Ni3SnP6 (space group C2/c), pH: 7 by a Pourbaix diagram (r²SCAN, with tabulated energies of ions and oxides) -> driving force to decompose in water at pH 7 and 1.23 V 6.21 eV per atom, share of its atoms other than O and H that dissolve or leave as gas at pH 7 and 1.23 V 90 %, volume of the solids with oxygen that it turns into at pH 7 and 1.23 V, over its own 0.2
ferric oxide (space group P-3m1), pH: 7 by a Pourbaix diagram (r²SCAN+U, with tabulated energies of ions and oxides) -> driving force to decompose in water at pH 7 and 1.23 V 0.00 eV per atom, share of its atoms other than O and H that dissolve or leave as gas at pH 7 and 1.23 V 0.0 %, volume of the solids with oxygen that it turns into at pH 7 and 1.23 V, over its own 0.0
CuNi4O8 (space group R-3m), pH: 7 by a Pourbaix diagram (r²SCAN+U, with tabulated energies of ions and oxides) -> driving force to decompose in water at pH 7 and 1.23 V 0.11 eV per atom, share of its atoms other than O and H that dissolve or leave as gas at pH 7 and 1.23 V 80 %, volume of the solids with oxygen that it turns into at pH 7 and 1.23 V, over its own 0.2
BeHAsO4·H2O (space group P1), pH: 7 by a Pourbaix diagram (r²SCAN+rVV10, with tabulated energies of ions and oxides) -> driving force to decompose in water at pH 7 and 1.23 V 0.07 eV per atom, share of its atoms other than O and H that dissolve or leave as gas at pH 7 and 1.23 V 25 %, volume of the solids with oxygen that it turns into at pH 7 and 1.23 V, over its own 0.7
Cu5Ni2O7 (space group P-1), pH: 7 by a Pourbaix diagram (r²SCAN, with tabulated energies of ions and oxides) -> driving force to decompose in water at pH 7 and 1.23 V 0.08 eV per atom, share of its atoms other than O and H that dissolve or leave as gas at pH 7 and 1.23 V 29 %, volume of the solids with oxygen that it turns into at pH 7 and 1.23 V, over its own 0.8
Lu4Fe3O12 (space group C2), pH: 7 by a Pourbaix diagram (r²SCAN+U, with tabulated energies of ions and oxides) -> driving force to decompose in water at pH 7 and 1.23 V 0.16 eV per atom, share of its atoms other than O and H that dissolve or leave as gas at pH 7 and 1.23 V 57 %, volume of the solids with oxygen that it turns into at pH 7 and 1.23 V, over its own 0.3